Simulation summary

When a 2D slab of NbSe2 is calculated with r²SCAN (remark: without LO-TO splitting), the highest optical phonon frequency at Γ is 293 cm-1.

We ran GGA-PBE on CsCl-type RbI (remark: without LO-TO splitting) and found that its highest optical phonon frequency at Γ is 52 cm-1. Experiment gives RbI (Fm-3m) a highest zone-centre phonon of 76 cm⁻¹ (film, far-infrared transmission).

When Si2GeSn (R3m) is calculated with DFT-LDA (remark: without LO-TO splitting), the highest optical phonon frequency at Γ is 390 cm-1.

When InGaSb2 (P3m1) (-1% biaxial strain in the (0001) plane) is calculated with SevenNet-0 (machine-learned potential) (remark: without LO-TO splitting), the highest optical phonon frequency at Γ is 174 cm-1.

We ran Tersoff (force field) on SiGe (P-3m1) (+2.4% biaxial strain in the (0001) plane) (remark: without LO-TO splitting) and found that its highest optical phonon frequency at Γ is 503 cm-1. In experiments on Si0.5Ge0.5 (diamond-type random alloy, Fd-3m), the highest zone-centre phonon is 490 cm⁻¹ (film, 300 K, Raman scattering).

When Al3PAs2 (I-4m2, #119) is calculated with SevenNet-l3i5 (machine-learned potential) (remark: without LO-TO splitting), the highest optical phonon frequency at Γ is 411 cm-1.

When a 2D slab of MoS2 (-2% uniaxial strain along a shortest lattice vector) is calculated with REBO (force field) (remark: without LO-TO splitting), the highest optical phonon frequency at Γ is 504 cm-1.

When Cu4MgO5 (I-4, #82) is calculated with MACE-MPA-0 (machine-learned potential) (remark: without LO-TO splitting), the highest optical phonon frequency at Γ is 451 cm-1.

We ran GGA-PBEsol on α-Ta2C (+2% biaxial strain in the (0001) plane) (remark: without LO-TO splitting) and found that its highest optical phonon frequency at Γ is 640 cm-1.

When Cd2RbAsS (I-4m2, #119) is calculated with GGA-PBE (remark: without LO-TO splitting), the highest optical phonon frequency at Γ is 284 cm-1.

When LaCu2In (Fm-3m) (-3% uniaxial strain along [111]) is calculated with GGA-PBEsol (remark: without LO-TO splitting), the highest optical phonon frequency at Γ is 158 cm-1.

When wurtzite CdSe (P63mc) (+0.8% biaxial strain in the (0001) plane) is calculated with PET-MAD-S 1.6 (machine-learned potential) (remark: without LO-TO splitting), the highest optical phonon frequency at Γ is 182 cm-1.

We ran PET-MAD-S 1.6 (machine-learned potential) on VWCN (Pmn21) (remark: without LO-TO splitting) and found that its highest optical phonon frequency at Γ is 739 cm-1.

We ran SevenNet-0 (machine-learned potential) on Sc2H3P3O9 (P6_3/m, #176) (+1.2% biaxial strain in the (0001) plane) (remark: without LO-TO splitting) and found that its highest optical phonon frequency at Γ is 2353 cm-1.

We ran GFN1-xTB (tight binding) on hcp Pd (remark: without LO-TO splitting) and found that its highest optical phonon frequency at Γ is 182 cm-1.

We ran GGA-PBEsol on Ruddlesden-Popper Ba2PbO4 (I4/mmm) (remark: without LO-TO splitting) and found that its highest optical phonon frequency at Γ is 557 cm-1.

We ran GGA-PBE on ScN (P6_3mc, #186) (on the lattice of GaN) (remark: doubtful; without LO-TO splitting) and found that its highest optical phonon frequency at Γ is 702 cm-1. Experiment gives ScN (Fm-3m) a highest zone-centre phonon of 340.7 cm⁻¹ (film, spectroscopic ellipsometry).

We ran r²SCAN on Pd2Si (P-62m) (remark: without LO-TO splitting) and found that its highest optical phonon frequency at Γ is 358 cm-1.

We ran rVV10 on alpha-SnS (-2.4% biaxial strain in the (100) plane) (remark: without LO-TO splitting) and found that its highest optical phonon frequency at Γ is 260 cm-1.

We ran Stillinger-Weber (force field) on ordered Hg0.5Zn0.5Te (P3m1, #156) (remark: without LO-TO splitting) and found that its highest optical phonon frequency at Γ is 266 cm-1.

When IrCuAl3 (P3m1) is calculated with PET-OMat-S (machine-learned potential) (remark: without LO-TO splitting), the highest optical phonon frequency at Γ is 366 cm-1.

We ran GFN1-xTB (tight binding) on ordered Sn0.25Si0.75 (R3m, #160) (remark: without LO-TO splitting) and found that its highest optical phonon frequency at Γ is 458 cm-1.

When AlScCu2O4 (C2/m, #12) (on the lattice of Cu2InAlO4) is calculated with GGA-PBE (remark: without LO-TO splitting), the highest optical phonon frequency at Γ is 655 cm-1.

We ran rigid-ion Morse (force field) on TiSiO4 (Cmmm, #65) (remark: without LO-TO splitting) and found that its highest optical phonon frequency at Γ is 953 cm-1.

When SnZnAg2S4 (I-42m, #121) (+1.8% shear strain between [110] and [001]) is calculated with GGA-PBE (remark: without LO-TO splitting), the highest optical phonon frequency at Γ is 315 cm-1.

When ordered Mo0.5W0.5S2 (P-6m2, #187) (-2% biaxial strain in the (0001) plane) is calculated with PBE+D3(BJ) (remark: without LO-TO splitting), the highest optical phonon frequency at Γ is 475 cm-1.

We ran PET-OMat-S (machine-learned potential) on VCaAsO6 (Cm, #8) (remark: without LO-TO splitting) and found that its highest optical phonon frequency at Γ is 957 cm-1.

When ordered Sn0.2Si0.8C (I-4m2, #119) (+1.8% shear strain between [100] and [001]) is calculated with GGA-PBE (remark: without LO-TO splitting), the highest optical phonon frequency at Γ is 863 cm-1.

When WTiSi2 (Pmc21) is calculated with PET-OMat-S (machine-learned potential) (remark: without LO-TO splitting), the highest optical phonon frequency at Γ is 436 cm-1.

When α-MoB2 (P6/mmm) (+2.25% shear strain between [0001] and [11-20]) is calculated with MACE-MPA-0 (machine-learned potential) (remark: without LO-TO splitting), the highest optical phonon frequency at Γ is 771 cm-1.

We ran PET-OMat-S (machine-learned potential) on ordered AlAs0.5Sb0.5 (P-4m2, #115) (remark: without LO-TO splitting) and found that its highest optical phonon frequency at Γ is 348 cm-1.

When Pd6SnGeSi (P-6) is calculated with MACE-MPA-0 (machine-learned potential) (remark: without LO-TO splitting), the highest optical phonon frequency at Γ is 291 cm-1.